PET-MAD-S 1.6 (machine-learned potential) gives Cd2Sn2SSe3 in R3m, #160 (remark: without LO-TO splitting) a top zone-centre optical mode of 214 cm^-1.
GGA-PBEsol gives rock-salt ScS (remark: without LO-TO splitting) a top zone-centre optical mode of 325 cm^-1.
SevenNet-l3i5 (machine-learned potential) gives ordered Ge0.25Si0.75 in Pm, #6 (remark: without LO-TO splitting) a top zone-centre optical mode of 444 cm^-1. Measurements on Ge0.25Si0.75 (diamond-type random alloy, Fd-3m) find a highest zone-centre phonon of 502 cm⁻¹ (film, 300 K, Raman scattering).
GGA-PBE predicts that CsCl-type CoSi in Pm-3m, #221 (remark: without LO-TO splitting) has a top zone-centre optical mode of 264 cm^-1. As measured, CoSi (P213) has a highest zone-centre phonon of 420 cm⁻¹ (single crystal, infrared reflectivity).
PET-MAD-S 1.6 (machine-learned potential) predicts that a 2D form of HfO2 (ε_biax = +2.4% in plane) (remark: without LO-TO splitting) has a top zone-centre optical mode of 544 cm^-1.
MACE-MPA-0 (machine-learned potential) predicts that ordered In0.5Al0.5Sb in R3m, #160 (remark: without LO-TO splitting) has a top zone-centre optical mode of 289 cm^-1.
MACE-MPA-0 (machine-learned potential) predicts that HgFeAl4S8 in F-43m, #216 (remark: without LO-TO splitting) has a top zone-centre optical mode of 419 cm^-1.
GGA-PBE gives TiSiC2 in P63mc, #186 (ε_biax = +3% in the (0001) plane) (remark: without LO-TO splitting) a top zone-centre optical mode of 761 cm^-1.
GGA-PBEsol gives Sn2Si3Ge5 in I-4m2 (remark: without LO-TO splitting) a top zone-centre optical mode of 379 cm^-1.
r²SCAN+D3(BJ)-ATM gives CdCl2 in R-3m, #166 (remark: without LO-TO splitting) a top zone-centre optical mode of 230 cm^-1.
PET-OMat-S (machine-learned potential) predicts that Ti2Ta2Ir5Ni in P4mm, #99 (remark: without LO-TO splitting) has a top zone-centre optical mode of 257 cm^-1.
MACE-MPA-0 (machine-learned potential) predicts that ScTaReZn in F-43m, #216 (remark: without LO-TO splitting) has a top zone-centre optical mode of 219 cm^-1.
SevenNet-0 (machine-learned potential) predicts that IrSi in P213 (remark: without LO-TO splitting) has a top zone-centre optical mode of 281 cm^-1.
AM05 gives CuAu-ordered Ga0.5In0.5Sb (remark: without LO-TO splitting) a top zone-centre optical mode of 198 cm^-1.
PET-OMat-S (machine-learned potential) gives MnFe2Pt4Ni5 in Pmmm, #47 (remark: without LO-TO splitting) a top zone-centre optical mode of 248 cm^-1.
PET-OMAD-S (machine-learned potential) predicts that ferroelectric LiNbO3 in R3c (remark: without LO-TO splitting) has a top zone-centre optical mode of 864 cm^-1. Experimentally, LiNbO3 (R-3) has a highest zone-centre phonon of 738 cm⁻¹ (powder, Raman scattering).
PET-OMat-S (machine-learned potential) gives Mg3V2As3 in R32, #155 (remark: without LO-TO splitting) a top zone-centre optical mode of 360 cm^-1.
Stillinger-Weber (force field) predicts that wurtzite HgTe in P63mc (remark: without LO-TO splitting) has a top zone-centre optical mode of 171 cm^-1. Measurements on HgTe (zinc blende, F-43m) find a highest zone-centre phonon of 116 cm⁻¹ (film, 1.5 K, resonant Raman scattering).
MACE-MPA-0 (machine-learned potential) predicts that ZnLu2O4 in I4/mmm, #139 (remark: without LO-TO splitting) has a top zone-centre optical mode of 768 cm^-1.
r2SCAN meta-GGA gives hcp Mg in P63/mmc, #194 (pressure: 2 GPa) (remark: without LO-TO splitting) a top zone-centre optical mode of 285 cm^-1. As measured, Mg (hcp, P63/mmc) at ambient pressure has a highest zone-centre phonon of 7.23 THz (290 K, Γ3+ mode, from force-constant fit to measured phonon data).
MACE-MPA-0 (machine-learned potential) gives V2WTiO8 in Pm, #6 (remark: without LO-TO splitting) a top zone-centre optical mode of 720 cm^-1.
PET-MAD-S 1.6 (machine-learned potential) gives HfZr6CN6 in Cm, #8 (remark: without LO-TO splitting) a top zone-centre optical mode of 570 cm^-1.
MACE-MPA-0 (machine-learned potential) gives Ba2MnCrO6 in P4/mmm, #123 (remark: not the ground state; without LO-TO splitting) a top zone-centre optical mode of 544 cm^-1.
GGA-PBEsol gives NaLi3H8N4 in C2, #5 (pressure: 3 GPa) (remark: without LO-TO splitting) a top zone-centre optical mode of 3406 cm^-1.